[Boltzmann equation in r2SCAN] trigonal TiLaSbO6 [P312, trigonal]: share of the lattice thermal conductivity that is tunnelling between modes at 300 K by the Boltzmann equation in r2SCAN = 4.90 %, ratio of the best direction's lattice thermal conductivity to the worst's at 300 K by the Boltzmann equation in r2SCAN = 1.24, lattice thermal conductivity in its worst direction at 300 K by the Boltzmann equation in r2SCAN = 4.28 W/(m K), mean width of the phonons, as a share of their frequency, at 300 K by the Boltzmann equation in r2SCAN = 2.02 %, mean lattice thermal conductivity in r2SCAN at 300 K = 4.96 W/(m K)
[Boltzmann equation in r2SCAN] La4O4Se3 [Amm2]: share of the lattice thermal conductivity that is tunnelling between modes at 300 K by the Boltzmann equation in r2SCAN = 4.76 %, ratio of the best direction's lattice thermal conductivity to the worst's at 300 K by the Boltzmann equation in r2SCAN = 2.10, lattice thermal conductivity in its worst direction at 300 K by the Boltzmann equation in r2SCAN = 2.75 W/(m K), mean width of the phonons, as a share of their frequency, in r2SCAN at 300 K = 1.8 %, mean lattice thermal conductivity in r2SCAN at 300 K = 4.36 W/(m K)
[Boltzmann equation in r2SCAN] LiGaSe2 [Pna21]: share of the lattice thermal conductivity that is tunnelling between modes at 300 K by the Boltzmann equation in r2SCAN = 1.32 %, ratio of the best direction's lattice thermal conductivity to the worst's at 300 K by the Boltzmann equation in r2SCAN = 1.20, lattice thermal conductivity in its worst direction at 300 K by the Boltzmann equation in r2SCAN = 7.09 W/(m K), mean width of the phonons, as a share of their frequency, at 300 K by the Boltzmann equation in r2SCAN = 1.06 %, mean lattice thermal conductivity in r2SCAN at 300 K = 7.68 W/(m K)
[Boltzmann equation in r2SCAN] tetragonal TaCrO4 [I41md, tetragonal]: share of the lattice thermal conductivity that is tunnelling between modes at 300 K by the Boltzmann equation in r2SCAN = 2.54 %, mean width of the phonons, as a share of their frequency, in r2SCAN at 300 K = 1.2 %
[Boltzmann equation in r2SCAN] AgPtF6 [P-1]: share of the lattice thermal conductivity that is tunnelling between modes at 300 K by the Boltzmann equation in r2SCAN = 20.21 %, mean width of the phonons, as a share of their frequency, at 300 K by the Boltzmann equation in r2SCAN = 4.91 %
[Boltzmann equation in r2SCAN] cubic SrPo [Fm-3m, cubic]: share of the lattice thermal conductivity that is tunnelling between modes at 300 K by the Boltzmann equation in r2SCAN = 0.58 %, ratio of the best direction's lattice thermal conductivity to the worst's at 300 K by the Boltzmann equation in r2SCAN = 1.00, lattice thermal conductivity in its worst direction at 300 K by the Boltzmann equation in r2SCAN = 6.29 W/(m K), mean width of the phonons, as a share of their frequency, at 300 K by the Boltzmann equation in r2SCAN = 1.25 %, mean lattice thermal conductivity at 300 K by the Boltzmann equation in r2SCAN = 6.29 W/(m K), mean lattice thermal conductivity in r2SCAN at 300 K in grains of 50 nm = 3.3 W/(m K)
[Boltzmann equation in r2SCAN] tetragonal InCuSiS4 [I-4, tetragonal]: share of the lattice thermal conductivity that is tunnelling between modes at 300 K by the Boltzmann equation in r2SCAN = 1.14 %, ratio of the best direction's lattice thermal conductivity to the worst's at 300 K by the Boltzmann equation in r2SCAN = 1.39, lattice thermal conductivity in its worst direction at 300 K by the Boltzmann equation in r2SCAN = 6.94 W/(m K), mean width of the phonons, as a share of their frequency, at 300 K by the Boltzmann equation in r2SCAN = 2.85 %, mean lattice thermal conductivity in r2SCAN at 300 K = 7.84 W/(m K)
[Boltzmann equation in r2SCAN] antiperovskite Li3OBr: share of the lattice thermal conductivity that is tunnelling between modes at 300 K by the Boltzmann equation in r2SCAN = 7.74 %, ratio of the best direction's lattice thermal conductivity to the worst's at 300 K by the Boltzmann equation in r2SCAN = 1.00, lattice thermal conductivity in its worst direction at 300 K by the Boltzmann equation in r2SCAN = 5.11 W/(m K), mean width of the phonons, as a share of their frequency, at 300 K by the Boltzmann equation in r2SCAN = 4.06 %, mean lattice thermal conductivity in r2SCAN at 300 K = 5.11 W/(m K)
[Boltzmann equation in r2SCAN] fergusonite TaLuO4 [C2/c, monoclinic]: share of the lattice thermal conductivity that is tunnelling between modes at 300 K by the Boltzmann equation in r2SCAN = 6.82 %, ratio of the best direction's lattice thermal conductivity to the worst's at 300 K by the Boltzmann equation in r2SCAN = 1.60, lattice thermal conductivity in its worst direction at 300 K by the Boltzmann equation in r2SCAN = 4.25 W/(m K), mean width of the phonons, as a share of their frequency, at 300 K by the Boltzmann equation in r2SCAN = 2.26 %, mean lattice thermal conductivity at 300 K by the Boltzmann equation in r2SCAN = 5.75 W/(m K), mean lattice thermal conductivity in r2SCAN at 300 K in grains of 20 nm = 2.99 W/(m K)
[Boltzmann equation in r2SCAN] MgCdTe2 [P-4m2]: share of the lattice thermal conductivity that is tunnelling between modes at 300 K by the Boltzmann equation in r2SCAN = 0.71 %, ratio of the best direction's lattice thermal conductivity to the worst's at 300 K by the Boltzmann equation in r2SCAN = 1.16, lattice thermal conductivity in its worst direction at 300 K by the Boltzmann equation in r2SCAN = 5.35 W/(m K), mean width of the phonons, as a share of their frequency, at 300 K by the Boltzmann equation in r2SCAN = 1.18 %, mean lattice thermal conductivity at 300 K by the Boltzmann equation in r2SCAN = 5.92 W/(m K), mean lattice thermal conductivity in r2SCAN at 300 K in grains of 20 nm = 1.53 W/(m K)
[Boltzmann equation in r2SCAN+rVV10] orthorhombic Sc2TeS2 [Immm, orthorhombic]: share of the lattice thermal conductivity that is tunnelling between modes at 300 K by the Boltzmann equation in r2SCAN = 2.34 %, ratio of the best direction's lattice thermal conductivity to the worst's at 300 K by the Boltzmann equation in r2SCAN = 1.72, lattice thermal conductivity in its worst direction at 300 K by the Boltzmann equation in r2SCAN = 4.66 W/(m K), mean width of the phonons, as a share of their frequency, at 300 K by the Boltzmann equation in r2SCAN = 3.26 %, mean lattice thermal conductivity at 300 K by the Boltzmann equation in r2SCAN = 6.68 W/(m K)
[Boltzmann equation in r2SCAN+rVV10] CdInAlTe4 [I-4]: share of the lattice thermal conductivity that is tunnelling between modes at 300 K by the Boltzmann equation in r2SCAN = 1.14 %, ratio of the best direction's lattice thermal conductivity to the worst's at 300 K by the Boltzmann equation in r2SCAN = 1.05, lattice thermal conductivity in its worst direction at 300 K by the Boltzmann equation in r2SCAN = 2.84 W/(m K), mean width of the phonons, as a share of their frequency, at 300 K by the Boltzmann equation in r2SCAN = 0.99 %, mean lattice thermal conductivity at 300 K by the Boltzmann equation in r2SCAN = 2.93 W/(m K)
[Boltzmann equation in r2SCAN] β-Y2Si2O7 [C2/m, monoclinic]: share of the lattice thermal conductivity that is tunnelling between modes at 300 K by the Boltzmann equation in r2SCAN = 3.61 %, ratio of the best direction's lattice thermal conductivity to the worst's at 300 K by the Boltzmann equation in r2SCAN = 1.68, lattice thermal conductivity in its worst direction at 300 K by the Boltzmann equation in r2SCAN = 6.04 W/(m K), mean width of the phonons, as a share of their frequency, at 300 K by the Boltzmann equation in r2SCAN = 1.72 %, mean lattice thermal conductivity at 300 K by the Boltzmann equation in r2SCAN = 8.04 W/(m K), mean lattice thermal conductivity in r2SCAN at 300 K in grains of 20 nm = 3.59 W/(m K); vs measured: thermal conductivity = 6.3 W/(m K) (polycrystal, 295 K, steady-state thermoreflectance)
[Boltzmann equation in r2SCAN] trigonal Mg2CaSb2 [P-3m1, trigonal]: share of the lattice thermal conductivity that is tunnelling between modes at 300 K by the Boltzmann equation in r2SCAN = 1.22 %, ratio of the best direction's lattice thermal conductivity to the worst's at 300 K by the Boltzmann equation in r2SCAN = 1.15, lattice thermal conductivity in its worst direction at 300 K by the Boltzmann equation in r2SCAN = 4.87 W/(m K), mean width of the phonons, as a share of their frequency, at 300 K by the Boltzmann equation in r2SCAN = 1.37 %, mean lattice thermal conductivity in r2SCAN at 300 K = 5.34 W/(m K); vs measured: thermal conductivity = 4.55 W/(m K) (polycrystal, 295 K, laser flash)
[Boltzmann equation in r2SCAN] tetragonal Al2Sr3O6 [I4/mmm, tetragonal]: share of the lattice thermal conductivity that is tunnelling between modes at 300 K by the Boltzmann equation in r2SCAN = 5.47 %, ratio of the best direction's lattice thermal conductivity to the worst's at 300 K by the Boltzmann equation in r2SCAN = 1.62, lattice thermal conductivity in its worst direction at 300 K by the Boltzmann equation in r2SCAN = 6.32 W/(m K), mean width of the phonons, as a share of their frequency, at 300 K by the Boltzmann equation in r2SCAN = 1.78 %, mean lattice thermal conductivity at 300 K by the Boltzmann equation in r2SCAN = 8.93 W/(m K), mean lattice thermal conductivity in r2SCAN at 300 K in grains of 20 nm = 4.56 W/(m K)
[Boltzmann equation in r2SCAN+D4] monoclinic SiSeS [P21/c, monoclinic]: share of the lattice thermal conductivity that is tunnelling between modes at 300 K by the Boltzmann equation in r2SCAN = 2.00 %, mean lattice thermal conductivity at 300 K by the Boltzmann equation in r2SCAN = 3.81 W/(m K), mean width of the phonons, as a share of their frequency, in r2SCAN with dispersion forces at 300 K = 0.8 %, lattice thermal conductivity in its worst direction at 300 K by the Boltzmann equation in r2SCAN = 1.11 W/(m K), ratio of the lattice thermal conductivity in r2SCAN with dispersion forces at 300 K in the best direction to that in the worst = 6.12